Simulation summary

compound & space group & case & experimental value & theory & remark & electron band mass [m0] \\
\hline
B$_{4}$NP$_{2}$As & #6 & - & - & GAM & - & 0.52 \\
NaAgTe & #67 & - & - & DFT-PBEsol & - & 0.39 \\
CdZn$_{6}$Se$_{7}$ & #160 & - & - & mBJ & - & 0.19 \\
C$_{6}$Br$_{2}$N$_{4}$S$_{2}$ & #14 & external pressure of 6 GPa & - & rVV10 & - & 1.26 \\
ZnGaAlS$_{4}$ & #82 & (001) in-plane biaxial strain of +2.4%, no out-of-plane cell relaxation & - & DFT (r2SCAN) & - & 0.26 \\
PdSiSe3 & C2/m & +2% uniaxial strain along [100] & - & rev-vdW-DF2 & - & 0.32 \\
monoclinic Cu$_{2}$SiS$_{3}$ & - & [100], [010] shear strain component = +1.8% & - & hybrid DFT (HSE06) & - & 0.28 \\
Ba$_{2}$Sc$_{2}$O$_{5}$ & #123 & external pressure of 6 GPa & - & DFT (r2SCAN) & - & 0.71 \\
C$_{16}$H$_{10}$ZnN$_{4}$O$_{2}$ & #2 & - & - & vdW-DF3-opt2 & doubtful & 5.47 \\
bismuth oxyselenide & #139 & [001], [100] shear strain component = +2.25% & unstrained Bi2O2Se (tetragonal anti-ThCr2Si2 type, I4/mmm): electron mass 0.17 m_e (single crystal, in the basal plane, Shubnikov-de Haas) & DFT (LDA) & - & 0.17 \\
TiSi$_{2}$O$_{6}$ & #5 & [001], [010] shear strain component = +1.8% & - & DFT (LDA) & doubtful & 5.81 \\
arsenic monosulfide & #15 & external pressure of 4.5 GPa & - & DFT (r2SCAN) & doubtful & 0.46 \\
MgHgTe2 & C2/c & - & - & DFT (LDA) & - & 0.28 \\
C2H6Hg & P21/c & +2.25% shear strain between [001] and [010] & - & rVV10 & - & 0.79 \\
lead metasilicate & #59 & fixed PbCO$_{3}$ cell & - & hybrid DFT (HSE06) & - & 0.88 \\
C$_{3}$H$_{5}$NS$_{2}$ & #2 & external pressure of 3 GPa & - & DFT (r2SCAN) & - & 2.17 \\